Computed values

Formula, Space group, System, Functional, Remark, Volume per atom [A^3/atom], experiment
MgHg2S3, Cm, -, HSE06, -, 24.8, -
ScGeSbSe4, No. 160, -0.8% (0001) biaxial strain, LDA, -, 23.1, -
TaNiAgAl, No. 216, -, r²SCAN, -, 15.0, -
C6H11NO2, No. 2, uniaxial [010] strain of +1.5%, r²SCAN+D3(BJ), -, 7.6, "unstrained C6H11NO2 (P-1): volume 8.07 Å³/atom (293 K, diffraction)"
ZrTe, No. 186, -, PBEsol, -, 27.1, ZrTe (P-6m2): volume 23.63 Å³/atom (diffraction)
SnSc6Te10, No. 166, -, HSE06+D3, -, 30.5, -
CsOsF6, No. 166, uniaxial [1-100] strain of -0.5%, r²SCAN, -, 18.3, -
Mn5Fe2Pt7, No. 123, -, PBEsol, not the ground state, 14.3, -
Ge2HfSiO8, No. 47, -, MACE-MPA-0+D3(BJ) (machine-learned potential), -, 9.9, -
MoO3, No. 173, -, r²SCAN, -, 12.2, MoO3 (Pnma): volume 12.69 Å³/atom (diffraction)
V6C3P, No. 146, -, GFN1-xTB (tight binding), -, 10.8, -
AlGa3O6, R3, +2% biaxial strain in the (0001) plane, GFN1-xTB (tight binding), -, 10.6, -